Computed values

| Compound | Symmetry | Case | Functional | Remark | Result | expt. |
|---|---|---|---|---|---|---|
| Sc3Hf5N8 | R-3m | neutral N vacancy (next to 4 Hf and 2 Sc), 32-atom cell | r²SCAN | - | mean outward shift of the defect site's first shell of neighbours 0.041 Å; largest shift of a host atom 0.059 Å | - |
| TiTaCo3Cu | R3m | Sc substituting for Ti, 1 in 4 | PET-OMAD-S (machine-learned potential) | - | substitution energy 0.05 eV | - |
| hexagonal Ti2PdN(11-20) surface | #194 | t_film = 5.9 Å | HSE | - | density of states within about 0.2 eV of the Fermi level 0.607 states/eV per atom | - |
| tetragonal Mg2YSnN | #123 | Sn_Mg⁰ center, 30-site supercell | AM05 | - | density of states within about 0.4 eV of the Fermi level 0.149 states/eV per atom | - |
| tetragonal Ru2ZnAl3(101) surface | #123 | t_film = 11.7 Å | HSE | - | density of states within about 0.2 eV of the Fermi level 0.184 states/eV per atom | - |
| trigonal ordered InSe0.5S0.5 | #164 | In_S⁰ center, 32-atom supercell, referenced to the pure elements | PET-OMat-S+D3(BJ) (machine-learned potential) | - | defect formation energy 2.99 eV | - |
| LiNbO3-type ZnSnO3 | #161 | Ge_Sn center, on 1 of 8 sublattice sites | LC-ωPBE | - | calculated widest gap near the Fermi level 8.502 eV; calculated gap between filled and empty levels 8.502 eV | undoped ZnSnO3 (R3c): band gap 3.4 eV |
| HfSn4S9Se | Cm | - | LDA | doubtful: it includes the strain energy of another functional's geometry | energy of formation -0.75 eV per atom | - |
| rhombohedral Ca2LaAg2Ge2(11-20) surface | #166 | t_film = 6.8 Å | r2SCAN+SOC | - | work function 3.30 eV | - |
| tetragonal TiCo2Sn(110) surface | #123 | t_film = 4.3 Å | GGA-PBEsol | - | net moment 0.00 μB per atom | - |
| monoclinic CsAuI4O12 | #5 | - | LDA | - | calculated widest gap near the Fermi level 2.269 eV; calculated gap between filled and empty levels 2.269 eV | band gap 2.6 eV |
| monoclinic La4PdPS2 | #10 | - | r²SCAN | - | bulk modulus 75 GPa | - |
| orthorhombic Sc3AlO6 | #36 | - | mBEEF | - | calculated widest gap near the Fermi level 4.812 eV; calculated gap between filled and empty levels 4.812 eV | - |
| hexagonal La3Ag2NiSn3 | #189 | - | BEEF-vdW | - | volume 25.7 Å³ per atom | - |
| MnCuGa | - | thin (11-20)-oriented layer, t ≈ 8 Å, outermost Cu atoms replaced with Ag | HSE | - | net moment 1.32 μB per atom | - |
| monoclinic Pt2Pd8Bi | #12 | - | GGA-PBEsol | - | elastic Debye temperature 248.9 K | - |